crystal & symmetry & system & method & remark & result & observed \\
\hline
NiAs-type magnesium selenide & P6$_{3}$/mmc & - & PET-OMat-S (machine-learned potential) & - & lattice thermal conductivity at room temperature, averaged over x, y and z 4.069 W/m·K; κ$_{ph}$(300 K) perpendicular to the c axis 3.531 W/m·K; κ$_{L}$,c(300 K) 5.146 W/m·K; directionally averaged lattice thermal conductivity at room temperature without isotope scattering 4.166 W/m·K & - \\
ScRuPtSn intermetallic & I-4m2 & - & PBEsol & - & volume 16 Å3/atom & - \\
SnSiC & P-3m1 & -3% uniaxial strain along [1-100] & rVV10 & - & calculated band gap E$_{g}$ 0.0 eV & - \\
orthorhombic yttrium indium oxide & - & +3% biaxial strain in the (001) plane, other dimensions held & r2SCAN & without LO-TO splitting & highest-frequency Γ mode without LO–TO splitting 580 cm⁻¹ & unstrained YInO3 (P63cm): highest zone-centre phonon = 611 cm⁻¹ (powder, 295 K, Raman) \\
LaGaIn2O6 & R-3 & - & LDA & - & calculated band gap E$_{g}$ 2.6 eV & - \\
rubidium sodium lithium bromide (Rb$_{2}$NaLiBr$_{4}$) & P4mm & - & PET-MAD-S 1.6 (machine-learned potential) & - & formation energy -1.9 eV per atom & - \\
cesium strontium manganese iodide (Cs$_{2}$SrMnI$_{6}$) & Fm-3m & - & TASK & - & net spin moment 0.5 μB/atom & - \\
NbTiN & P31m & - & optB88-vdW & - & N(E) within ~0.2 eV of E$_{F}$ 0.478 states/eV per atom & - \\
Au$_{5}$Ag intermetallic & Cmmm & +1% uniaxial strain along [010], other dimensions held & PBEsol & without LO-TO splitting & highest-frequency Γ mode without LO–TO splitting 154 cm⁻¹ & - \\
ZrCuIn intermetallic & F-43m & on the lattice of ZrAuIn & PBEsol & - & N(E) within ~0.2 eV of E$_{F}$ 0.228 states/eV per atom; average v$_{F}$ 2.493 10⁵ m/s & - \\
MnIr$_{2}$ intermetallic & Cmmm & +2.4% uniaxial strain along [010] & PBEsol & - & calculated band gap E$_{g}$ 0.0 eV & - \\
MgSc$_{4}$Zr intermetallic & P4/mmm & - & r2SCAN & - & a 3.248 Å; lattice parameter c 13.70 Å; crystallographic density D$_{x}$ 3.393 g cm⁻³; average distance from each atom to its closest neighbor 3.202 Å & - \\
calcium tin fluoride (Ca$_{2}$SnF$_{8}$) & C2/m & - & LDA & - & formation energy -3.5 eV per atom & - \\
MoNi3 & Pmmn & - & AM05 & doubtful: it includes the strain energy of another functional's geometry & formation energy -0.1 eV per atom & - \\
LuZn$_{2}$In intermetallic & Fm-3m & - & PBEsol & doubtful & free-carrier plasma energy averaged over all directions 4.204 eV & - \\
HfMgAl$_{2}$ intermetallic & P4/mmm & - & r2SCAN & - & calculated band gap E$_{g}$ 0.0 eV & - \\
α-ThSi2-type lanthanum digermanide & - & - & PBEsol & - & minimum optical phonon frequency ω$_{min}$ at the Γ point (imaginary modes negative) 56.21 cm⁻¹ & - \\
Pb2SnSTe2 & P3m1 & +1.6% biaxial strain in the (0001) plane & PBEsol & - & strain-induced change in total energy 3.227 meV/atom; mean biaxial stress (tension positive) 1.068 GPa & - \\
Mg$_{4}$SO$_{3}$ & Amm2 & - & SCAN+rVV10 & - & electron band mass 0.34 m_0 & - \\
Zr$_{4}$Te$_{7}$Se & P3m1 & - & rVV10 & - & formation energy -0.9 eV per atom & - \\
antiperovskite Ca3AuN & - & uniaxial strain ε = +2.4% along [001] & HSE06 & without LO-TO splitting & highest-frequency Γ mode without LO–TO splitting 338 cm⁻¹ & - \\
BSe (boron monoselenide) & R-3m & - & HSE06+D3 & - & a 3.234 Å; lattice parameter c 21.71 Å; crystallographic density D$_{x}$ 4.550 g cm⁻³; average distance from each atom to its closest neighbor 1.881 Å & - \\
cesium rubidium silver fluoride (CsRb$_{2}$AgF$_{4}$) & Imm2 & - & PBE0 & - & volume 23 Å3/atom & - \\
MoPd$_{3}$ intermetallic & R-3m & +6.75% shear strain between [1-100] and [11-20] & AM05 & - & N(E) within ~0.2 eV of E$_{F}$ 0.989 states/eV per atom; average v$_{F}$ 3.992 10⁵ m/s & - \\